## BaFe2PbO6 (space group P4/mmm), -1.6% biaxial strain in the (001) plane
r²SCAN results
calculated VBM–CBM gap: 0.0 eV

## NaSn2As2 (space group R-3m)
GGA-PBEsol results
calculated VBM–CBM gap: 0.0 eV
measured: band gap = 0 eV (metallic, no gap)

## InS (space group P63/mmc)
HSE06+D3(BJ) results
calculated VBM–CBM gap: 1.7 eV
measured: InS (orthorhombic, Pnnm): band gap = 1.9 eV

## TiTaO4 (space group P-421m, no. 113), -2.25% biaxial strain in the (001) plane
AM05 results
calculated VBM–CBM gap: 0.0 eV

## SnMgO2 (space group P4mm)
PBE+D3(BJ) results
calculated VBM–CBM gap: 1.5 eV

## Pb4NF4Cl (space group Cm, no. 8)
HSE06@PBE results
calculated VBM–CBM gap: 2.7 eV

## zircon (ZrSiO4)
WC results
calculated VBM–CBM gap: 4.6 eV
measured: band gap = 6.5 eV (body-centred tetragonal, approximate experimental value)

## Sr3Sb4 (space group Fdd2)
HSE06@PBE results
calculated VBM–CBM gap: 0.7 eV

## K2LiOs2O6 (space group R-3, no. 148), -1.6% uniaxial strain along [0001]
GGA-PBE results
calculated VBM–CBM gap: 0.0 eV

## AuSn2Sb2 (space group Aea2, no. 41), +2% biaxial strain in the (001) plane
revPBE results
calculated VBM–CBM gap: 0.0 eV

## LuNi2B2C (space group I4/mmm, no. 139), +3.6% biaxial strain in the (110) plane, other dimensions held
GGA-PBEsol results
calculated VBM–CBM gap: 0.0 eV
measured: unstrained LuNi2B2C (I4/mmm): band gap = 0 eV (a metal, no gap)

## InAlZnO4 (space group R3m, no. 160)
DFT-LDA results
calculated VBM–CBM gap: 1.9 eV

## Ba4Ti3O10 (space group Cmce, no. 64)
DFT-LDA results
calculated VBM–CBM gap: 1.9 eV

## Nb2VN3 (space group C2/m, no. 12)
GGA-PBEsol results
calculated VBM–CBM gap: 0.0 eV

## Ag2TaNbO6 (space group Cm, no. 8)
HSE06@PBE results
calculated VBM–CBM gap: 3.4 eV

## CuScW2O8 (space group C2/c, no. 15)
B3LYP results
calculated VBM–CBM gap: 2.1 eV